Formula; Symmetry; Case; lab value; Theory; Remark; Result
Ca2Pt2Al; Immm; +0.75% uniaxial strain along [001]; -; r2SCAN; -; "density of electronic states g(E) within roughly 0.2 eV on either side of the Fermi level 0.380 states/eV per atom; E(ε) − E(0) 0.336 meV atom⁻¹; uniaxial stress (tension positive) 0.669 GPa"
NbPt; Pm-3m; -; -; r²SCAN-L; -; atomic volume 17.1 Å3/atom
Sr4P2ClI; R-3m; -; -; r2SCAN; -; atomic volume 32.4 Å3/atom
C6H2Cl2N2O; P2_12_12_1; -; -; r²SCAN+D3(BJ); -; formation energy from the elements 0.04 eV/atom
AlMn; P4/mmm; +1.2% (001) biaxial strain; -; WC; not the ground state; magnetization M 0.00 Bohr magnetons per atom
PdPtGe; P6_3mc; +2.4% biaxial strain parallel to (0001), zero out-of-plane strain; -; r2SCAN; -; "avg. NN distance r_NN 2.553 angstrom; min. Pt–1NN distance 2.535 angstrom; distance from Pt to its farthest first-shell neighbor 2.956 angstrom"
V2PdSi2; P4/mbm; -; -; r2SCAN; -; atomic volume 13.3 Å3/atom
Hf4Mo; C2/m; -; -; r²SCAN+SOC; -; density of electronic states g(E) within roughly 0.2 eV on either side of the Fermi level 0.984 states/eV per atom
RuIrCo4; C2/m; -; -; BEEF-vdW; doubtful: it includes the strain energy of another functional's geometry; formation energy from the elements 0.45 eV/atom
KMnCl3; Pm-3m; -2% biaxial strain in the (111) plane; -; HISS; -; magnetization M 0.00 Bohr magnetons per atom
Nb2MoReSe8; P3m1; -1% biaxial strain in the (0001) plane; -; r²SCAN+rVV10; -; atomic volume 21.1 Å3/atom
CoCu; P-3m1; 10 GPa; -; PBEsol; -; magnetization M 0.76 Bohr magnetons per atom
CrMoSi3C5; R3m; -; -; SevenNet-l3i5 (machine-learned potential); -; "C44 36.99 GPa; isotropic Poisson ratio (VRH) 0.376; aggregate compressional wave velocity V_P 8.624 km s⁻¹; S-wave velocity of the polycrystalline material 3.842 km s⁻¹; Debye temperature from elastic constants 580.4 K"
1:2 ordered perovskite Ba3MgTa2O9; -; -; a = 5.782, c = 7.067 Å (trigonal), density = 7.637 g/cm³ (perovskite, theoretical density from lattice constants); HSE06; -; "cell length a 5.773 angstrom; c-axis length 7.094 angstrom; mass density 7.642 g/cm^3; avg. NN distance r_NN 2.160 angstrom"
Pb2As2S3Po2; P-3m1; -; -; LDA; doubtful: the gap is so narrow that the bands may be crossed or inverted; calculated direct band gap 0.045 eV
MgIn2SeSTe2; Pc; -; -; PBEsol; -; formation energy from the elements -0.57 eV/atom
CsHgGaF6; P312; -; -; r2SCAN; -; atomic volume 19.9 Å3/atom
6R-TaS2; R3m; +3.6% [11-20]/[0001] shear strain; -; rev-vdW-DF2; -; calculated E_g 0.00 eV
Si4Ge7C5; Pm; -; -; vdW-DF-C09; doubtful: it includes the strain energy of another functional's geometry; formation energy from the elements 0.55 eV/atom
KBaAs; F-43m; -; -; PBEsol; doubtful; ε(0) 10.5
TlGaSSe; P6_3mc; -; -; BEEF-vdW; -; atomic volume 28.9 Å3/atom
Ir5Ni7; P3m1; -; -; SevenNet-0 (machine-learned potential); without LO-TO splitting; top zone-centre optical mode 266 cm⁻¹
Nb2MoO8; Cmm2; +3% (001) biaxial strain; -; SCAN; -; calculated direct band gap 1.932 eV
NdMgPO; R-3m; -; -; PBEsol; -; formation energy from the elements -1.96 eV/atom
SrAgAl3Ga3; P4mm; -1.5% biaxial strain in the (100) plane; -; PBEsol; -; atomic volume 19.6 Å3/atom
PtNi4; I4/mmm; -; -; vdW-DF-C09; -; magnetization M 0.55 Bohr magnetons per atom
C10H4Cl5NO2S; P-1; -2% strain applied along the [001] axis; -; r²SCAN+D3(BJ); -; effective mass of electrons 4.31 m_e
Mo4Cu3O12; Im-3; -; -; PBEsol; -; formation energy from the elements -1.65 eV/atom
TaCo2Al5; I4/mmm; -; -; EAM (force field); "doubtful: it relaxed to a cell whose proportions differ from the given one's by over 8%; without LO-TO splitting"; top zone-centre optical mode 303 cm⁻¹
Sr4PdAu3; Pmm2; -0.75% strain applied along the [001] axis; -; PBEsol; -; atomic volume 27.9 Å3/atom
K2MnS2; Ibam; -; ordered moment = 2.279 μB (orthorhombic K2MnS2 type, single crystal, for Mn, 4 K, single-crystal neutron diffraction); r2SCAN; -; "reciprocal of the direction-averaged inverse hole effective mass 1.143 m_e; maximum atom-resolved spin moment 4.343 μB"
Sr2Cu2O5; Pbam; -2.4% uniaxial strain along [100]; -; HSE06; doubtful; calculated E_g 0.40 eV